First-principles data

Task: estimate the r2SCAN result for tetragonal Pd9MoTa2 (P4/mmm).
Answer: density 12.70 g/cm³, mean distance to the nearest neighbour 2.727 Å, lattice constant a 3.952 Å, lattice constant c 11.85 Å and mean distance from the Mo site to its 12 nearest neighbours 2.837 Å

Task: estimate the r2SCAN result for orthorhombic Ag5Pd4 (Immm) ((100) in-plane biaxial strain of -1.5%).
Answer: density of states within about 0.2 eV of the Fermi level 0.347 states/eV per atom and mean in-plane stress, positive in tension -3.262 GPa

Task: estimate the HSE06 result for monoclinic Ga3B5N6Sb2 (Pm) (same cell size and shape as Al3B5N6Sb2).
Answer: calculated band gap 0.00 eV

Task: estimate the r2SCAN result for tetragonal ordered Al2CS0.5Se0.5 (I-4).
Answer: hole mass (harmonic mean over directions) 0.465 m_e, shear modulus (Hill average) 71.88 GPa, Young's modulus (Hill average) 178.8 GPa, elastic constant C11 181.9 GPa and elastic constant C12 79.37 GPa

Q: What does DD-r²SCANH give for monoclinic C16H12O2 (P21/c)?
A: The calculated smallest direct gap is 4.032 eV.

Q: What does MN12-SX give for orthorhombic Sr3GeO (Pnma) (under 4 GPa)?
A: The refractive index at 193 nm is 1.310 and the extinction coefficient at 193 nm is 1.368.

Q: What does r2SCAN give for monoclinic W4TiTa (C2/m) ([010] axis strained by +1.6%, remaining dimensions unchanged)?
A: The mean distance to the nearest neighbour is 2.743 Å, the shortest distance from Ti to its first shell of neighbours is 2.805 Å and the longest distance from Ti to its first shell of neighbours is 2.812 Å.

Q: What does rVV10 give for rhombohedral PdSe (R-3m)?
A: The density of states within about 0.2 eV of the Fermi level is 0.614 states/eV per atom, the mean Fermi velocity is 6.026 10⁵ m/s, the shear modulus (Hill average) is 16.09 GPa, the Young's modulus (Hill average) is 44.49 GPa, the elastic constant C11 is 99.35 GPa and the elastic constant C12 is 68.37 GPa.

Q: What does WC give for high-pressure clinoenstatite (MgSiO3) (C2/c) (+2% biaxial strain in the (100) plane) (remark: doubtful)?
A: The hole mass (harmonic mean over directions) is 2.843 m_e.

Q: What does v2-sregTM give for In3Al2B2N7 (I4mm) (at 6 GPa)?
A: The calculated band gap is 0.00 eV.

Q: What does PBEsol give for tetragonal RhRuTi6 (I4/mmm) (same cell size and shape as Zr6RuRh)?
A: The elastic constant C33 is 69.52 GPa, the elastic constant C44 is 27.44 GPa, the Poisson's ratio (Hill average) is 0.236, the longitudinal speed of sound in a polycrystal is 4.044 km/s, the transverse speed of sound in a polycrystal is 2.377 km/s and the elastic Debye temperature is 291.7 K.

Task: estimate the PET-MAD-S 1.6 (machine-learned potential) result for orthorhombic Nb2HfTi3GeSi2 (Amm2).
Answer: formation energy -0.72 eV/atom

Q: What does r²SCAN+D3(BJ) give for trigonal ordered VPtSe2.5Te1.5 (P3m1) (spin polarization neglected)?
A: The density of states within about 0.4 eV of the Fermi level is 0.615 states/eV per atom.

Task: estimate the PBEsol+DMFT result for hexagonal VMoS2Se2 (P-6m2).
Answer: calculated band gap 0.00 eV

Task: estimate the LDA result for CdO (Fm-3m).
Answer: density of states within about 0.2 eV of the Fermi level 0.245 states/eV per atom and mean Fermi velocity 2.346 10⁵ m/s

Q: What does r2SCAN give for PdRu6Sn4 (P3m1) (at 3 GPa)?
A: The calculated band gap is 0.00 eV.

Q: What does SevenNet-l3i5 (machine-learned potential) give for orthorhombic V2MgO5 (Cmcm) (under 3 GPa)?
A: The volume is 12.8 Å³/atom.

Task: estimate the HSE06 result for rhombohedral Ni3Ca2P (R-3m).
Answer: calculated band gap 0.00 eV

Task: estimate the r2SCAN result for tetragonal RhZnSi2 (P4/nmm) (uniaxially strained by +4.5% along [010]) (remark: doubtful).
Answer: energy relative to the unstrained cell 9.393 meV/atom

Task: estimate the PBEsol result for monoclinic AuCu3InDy (Cm) (same cell size and shape as DyAgCu3Au).
Answer: mean distance to the nearest neighbour 2.676 Å and mean distance from the In site to its 16 nearest neighbours 3.026 Å

Task: estimate the HSE06 result for rhombohedral ordered Ga0.25Al0.75N (R3m).
Answer: calculated smallest direct gap 4.475 eV
As measured, Ga0.25Al0.75N (alloy, wurtzite, P63mc) has a band gap of 5.25 eV (film, 300 K, deep-UV photoluminescence).

Q: What does r²SCAN+D3(BJ)-ATM give for orthorhombic Ce2O2Cl5 (Cmmm) ((010) in-plane biaxial strain of -2.25%)?
A: The volume is 25.8 Å³/atom.

Q: What does r2SCAN give for hexagonal Co3V (P63/mmc) ((0001) in-plane biaxial strain of +3%)?
A: The density of states within about 0.4 eV of the Fermi level is 0.895 states/eV per atom, the energy relative to the unstrained cell is 33.22 meV/atom and the mean in-plane stress, positive in tension is 15.71 GPa.

Task: estimate the rVV10 result for 1T-PtS2 (P-3m1) (+4.5% shear deformation between [11-20] and [0001]) (remark: doubtful: the gap is so narrow that the bands may be inverted).
Answer: mean electron effective mass 0.25 m_e

Task: estimate the vdW-DF result for cubic CH4 (I-43m) (under 0.5 GPa).
Answer: mean electron effective mass 0.66 m_e

Q: What does r²SCAN+D3(BJ) give for CCl2F3I (Cmce) (-1.2% uniaxial strain along [001])?
A: The calculated band gap is 2.51 eV.

Q: What does PBEsol give for tetragonal LaLiO2 (P4/nmm)?
A: The shear modulus (Hill average) is 19.44 GPa, the Young's modulus (Hill average) is 54.76 GPa, the elastic constant C11 is 174.4 GPa, the elastic constant C12 is 65.95 GPa and the elastic constant C13 is 58.29 GPa.

Task: estimate the PBEsol result for hexagonal In2Pu (P6/mmm) (remark: not the ground state; doubtful).
Answer: density of states within about 0.2 eV of the Fermi level 2.517 states/eV per atom

Task: estimate the evGW0@r²SCAN result for triclinic InPS2Se2 (P1).
Answer: calculated band gap 3.27 eV

Task: estimate the PET-OMAD-S (machine-learned potential) result for BaRu2SiP (I4mm).
Answer: elastic constant C44 53.50 GPa, Poisson's ratio (Hill average) 0.209, longitudinal speed of sound in a polycrystal 4.769 km/s, transverse speed of sound in a polycrystal 2.893 km/s and elastic Debye temperature 353.7 K

Q: What does r2SCAN give for rhombohedral Ga6InP3As4 (R3m) ((0001) in-plane biaxial strain of +3%)?
A: The mean electron effective mass is 0.12 m_e.

Task: estimate the HSE06 result for Cr2PdTe6 (P-31m) (at 2 GPa).
Answer: net magnetic moment 0.59 μB/atom